DD-RSH-CAM run on monazite-type bismuth(III) phosphate, Ge dopant on a P site, 1 in 4 finished: calculated maximum bandgap in the neighbourhood of the Fermi energy = 4.078 eV, calculated energy gap between occupied and unoccupied states = 1.400 eV, net spin magnetic moment per cell = 1 μB, maximum atom-resolved spin moment = 0.508 μB; vs lab value: undoped BiPO4 (P21/c): band gap = 3.92 eV (powder, diffuse reflectance)
r²SCAN+D4 run on Ga2AlN3 (Cc, No. 9), neutral vacancy on the N sublattice (site 1 of 3), 36-atom cell finished: calculated maximum bandgap in the neighbourhood of the Fermi energy = 2.708 eV, calculated energy gap between occupied and unoccupied states = 0.000 eV; vs lab value: Ga2AlN3 (alloy, P63mc): band gap = 4.09 eV (film, photoluminescence peak)
HSE06+D3(BJ) run on Bi5SbS4Te5 (P3m1, No. 156), As dopant on a S site (site 1 of 4), 1 in 12 finished: calculated maximum bandgap in the neighbourhood of the Fermi energy = 0.732 eV, calculated energy gap between occupied and unoccupied states = 0.000 eV
GW (G0W0 from PBEsol) run on Rb2Si2Se5 (C2/c, No. 15) finished: calculated maximum bandgap in the neighbourhood of the Fermi energy = 3.834 eV, calculated energy gap between occupied and unoccupied states = 3.834 eV
HISS run on ordered CdS0.6Te0.4 (Cm, No. 8), neutral antisite S on the Cd sublattice (site 4 of 5), 30-atom cell finished: calculated maximum bandgap in the neighbourhood of the Fermi energy = 1.872 eV, calculated energy gap between occupied and unoccupied states = 1.872 eV; vs lab value: CdS0.6Te0.4 (alloy): optical gap = 1.54 eV (film, direct allowed transition, Tauc plot)
HSE06 run on Ba6Ni5O15 (R32, No. 155) finished: calculated maximum bandgap in the neighbourhood of the Fermi energy = 2.423 eV, calculated energy gap between occupied and unoccupied states = 2.423 eV, maximum atom-resolved spin moment = 1.700 μB
HSE06 run on Tl2Cu2ZrS4 (C2/m), neutral S vacancy (3-fold site), 27-atom cell finished: calculated maximum bandgap in the neighbourhood of the Fermi energy = 0.853 eV, calculated energy gap between occupied and unoccupied states = 0.853 eV
DD-RSH-CAM run on ZrO2 (Pca21) finished: calculated maximum bandgap in the neighbourhood of the Fermi energy = 6.576 eV, calculated energy gap between occupied and unoccupied states = 6.576 eV; vs lab value: ZrO2 (phase not stated): band gap = 5.6 eV